DFT results

When Cu2CdSiTe2S2 (space group C2) is calculated with r2SCAN meta-GGA, the formation energy per atom is -0.40 eV per atom.
We ran HSE06 hybrid DFT on TaIn12Sb3O28 (space group C2/m, no. 12) and found that its formation energy per atom is -1.62 eV per atom.
We ran r²SCAN+rVV10 on Ge2SeS (space group Pmc21, no. 26) and found that its formation energy per atom is -0.24 eV per atom.
When PbSi53 (space group F-43m) is calculated with HSE06 hybrid DFT, the formation energy per atom is 0.03 eV per atom.
We ran optB86b-vdW on HgLiAsO4 (space group Pnma, no. 62) and found that its formation energy per atom is -1.31 eV per atom.
We ran r2SCAN meta-GGA on Co3Si2 (space group P-3m1, no. 164) and found that its formation energy per atom is -0.28 eV per atom.
When Hf20VAg3Sn12 (space group P-31m) is calculated with r2SCAN meta-GGA, the formation energy per atom is -0.34 eV per atom.
We ran r2SCAN meta-GGA on Th5NiBi3 (space group P63/mcm) and found that its formation energy per atom is -0.63 eV per atom.
When AgMg2Sc (space group Fm-3m, no. 225) is calculated with r2SCAN meta-GGA, the formation energy per atom is -0.07 eV per atom.
We ran r2SCAN meta-GGA on Rh3Cu5 (space group R-3m) and found that its formation energy per atom is 0.05 eV per atom.
When GeAs4Se4 (space group P-3m1, no. 164) is calculated with r²SCAN+rVV10, the formation energy per atom is -0.08 eV per atom.
When GaSiSe (space group R3m, no. 160) is calculated with r²SCAN+D4, the formation energy per atom is -0.14 eV per atom.
When NiS2O6F2 (space group P-3) is calculated with r²SCAN+U, the formation energy per atom is -1.66 eV per atom.
When AgTlTe (space group Pnma, no. 62) is calculated with r2SCAN meta-GGA, the formation energy per atom is -0.27 eV per atom. In experiments on it, the formation enthalpy is -62.8 kJ/mol (298 K, EMF).
We ran r²SCAN+rVV10 on AlSiP3 (space group Pnma, no. 62) and found that its formation energy per atom is -0.39 eV per atom.
We ran HSE06 hybrid DFT on CdAg2GeTe2S2 (space group C2, no. 5) and found that its formation energy per atom is -0.33 eV per atom.